Calculated properties

BLYP gives Sc3HfZn4 [P4/mmm] a calculated band gap of 0.00 eV.
WC gives tetragonal Zr2MoSb [P4/mmm, tetragonal] a calculated band gap of 0.00 eV.
r²SCAN0 gives hexagonal CdO (cadmium monoxide) [P63mc, hexagonal] a calculated band gap of 1.87 eV. Experimentally, CdO (rock-salt, Fm-3m) has a band gap of 0.8 eV (298 K, indirect).
hybrid DFT (HSE06) gives Tl2GeI4 [I4/mmm] a calculated band gap of 0.94 eV.
hybrid DFT (HSE06) gives cubic Cr4RhPt [F-43m, cubic] a calculated band gap of 0.00 eV.
HSEsol gives trigonal ordered Zn0.375Hg0.625Se0.5Te0.5 [P3m1, trigonal] (Cm order with 50% unlike pairs) a calculated band gap of 0.23 eV.
DD-r²SCANH predicts that cubic LiTiRhGe [F-43m, cubic] has a calculated band gap of 1.62 eV.
DFT (PBEsol) predicts that orthorhombic RhCoPtAl [Pmmm, orthorhombic] (spins up-up-down) has a calculated band gap of 0.00 eV.
DFT (PBEsol) predicts that AgZnCdTlS4 [Ama2] has a calculated band gap of 0.24 eV.
LDA (VWN) gives TaIr3Ga2 [P4/mmm] (at 5 GPa) a calculated band gap of 0.00 eV.
hybrid DFT (HSE06) gives GaNbO4 [Pnc2] a calculated band gap of 4.71 eV.
r²SCAN+D3(BJ) gives triclinic Li2HPS4 [P1, triclinic] (-2% uniaxial strain along [100]) a calculated band gap of 2.89 eV.
hybrid DFT (HSE06) gives tetragonal Y2Pd3ZnSi4 [P-4m2, tetragonal] (-1% biaxial strain in the (001) plane) a calculated band gap of 0.00 eV.
evGW0@PBEsol predicts that rhombohedral Zn3InAlS6 [R3, rhombohedral] has a calculated band gap of 3.39 eV.
hybrid DFT (HSE06) gives hexagonal Zr6CuTe2 [P-62m, hexagonal] a calculated band gap of 0.00 eV.
hybrid DFT (HSE06) gives orthorhombic Ge2N2O [Cmc21, orthorhombic] (+0.75% uniaxial strain along [100]) a calculated band gap of 4.47 eV.
HISS gives Cr3Si-type trimolybdenum silicide a calculated band gap of 0.00 eV. Experiment gives it a band gap of 0 eV (a metal, no gap).
DFT (r2SCAN) gives monoclinic Sc3CrN4 [P2/c, monoclinic] a calculated band gap of 0.95 eV.
HISS gives tetragonal MnRu4Pb3 [I4/mmm, tetragonal] (+0.8% biaxial strain in the (001) plane) a calculated band gap of 0.00 eV.
hybrid DFT (HSE06) gives trigonal Ga3B3As4Sb2 [P3m1, trigonal] (-3.6% biaxial strain in the (0001) plane) a calculated band gap of 0.00 eV.
optB88-vdW predicts that 1T-zirconium(IV) selenide (at 0.5 GPa) has a calculated band gap of 0.27 eV. Experimentally, ZrSe2 (1T, P-3m1) at ambient pressure has a band gap of 1.2 eV.
HSE06+D3 predicts that triclinic C5H4N2O3Se2 [P-1, triclinic] (on the lattice of C5H4N2O3S2) has a calculated band gap of 2.99 eV.
hybrid DFT (HSE06) gives Au2ZnSiS4 [Pc] a calculated band gap of 2.79 eV.
PBEsol+DMFT predicts that orthorhombic Mn2CoPt [Cmmm, orthorhombic] (on the lattice of Mn2CoNi) has a calculated band gap of 0.00 eV.